DFT results

Within r2SCAN, Cu3VTe3S (No. 160) (remark: signs depend on the cell's orientation) is found to have an electronic part of the linear electro-optic coefficient r33 of -0.72 pm/V, an electronic part of the linear electro-optic coefficient r22 of -1.42 pm/V, an electronic part of the linear electro-optic coefficient r13 of -0.23 pm/V and an electronic part of the linear electro-optic coefficient r51 of -0.26 pm/V.
Within r2SCAN, AlTiTaO6 (P42nm) is found to have an energy above the ground-state hull of 25 meV/atom, a crystal binding energy relative to isolated atoms of 6.92 eV/atom, a density ρ of 6.29 g/cc and a formation energy with SOC of -3.222 eV/atom.
CuAuGa4 (P4/mmm) was studied in r2SCAN, where its rms thermal displacement of Cu atoms parallel to c at 298 K equals 0.112 Å, its square root of the mean-square displacement (MSD) of Cu along an axis normal to c at 298 K equals 0.100 Å, its rms thermal displacement of Au atoms parallel to c at 298 K equals 0.098 Å, its square root of the mean-square displacement (MSD) of Au along an axis normal to c at 298 K equals 0.114 Å, its rms thermal displacement of Ga atoms parallel to c at 298 K equals 0.106 Å and its square root of the mean-square displacement (MSD) of Ga along an axis normal to c at 298 K equals 0.106 Å.
TiNb3O6 (R-3) was studied in r2SCAN+U + SOC (remark: The undoped crystal's own electrons and holes change the coefficient by 10 μV/K or more up to 10¹⁸ per cm³ at 600 K and up to 10²⁰ at 900 K, and the second set's often at heavier doping and lower temperature too. Those values hang on the gap, and on giving electrons and holes the same relaxation time. HSE06 gives these bands a gap of 1.36 eV), where its undoped conductivity σ divided by scattering time τ at 600 K equals 0.0081 ×10¹⁸ per Ω m s and its undoped conductivity σ divided by scattering time τ at 900 K equals 0.13 ×10¹⁸ per Ω m s.
Within r2SCAN, hexagonal gallium sesquisulfide (remark: without LO-TO splitting) is found to have a top zone-centre optical mode of 406 1/cm. In the lab, Ga2S3 (Cc) shows a highest zone-centre phonon of 411 cm⁻¹ (powder, infrared spectroscopy).
Within r2SCAN, NiFeSe4 (No. 14) (absolute temperature 600 K) is found to have a median mean free path Λ of thermal energy carriers of 14 nm, a median heat-carrier speed of 2.6 km s⁻¹ and a median relaxation time of heat-carrying phonons of 5.6 ps.
Within r2SCAN, Ca4PtO6 (No. 167) is found to have a static relative permittivity of 15.1.
AlCrGeO6 (No. 102) (absolute temperature 300 K) was studied in r2SCAN+U, where its κ_L ∥ a (within one 100 nm grain) equals 8.9 W/m·K, its intragranular κ_lat along the b axis (grain size 100 nm) equals 8.9 W/m·K and its lattice thermal conductivity κ_L of an individual 100 nm crystallite along the c axis equals 9.7 W/m·K.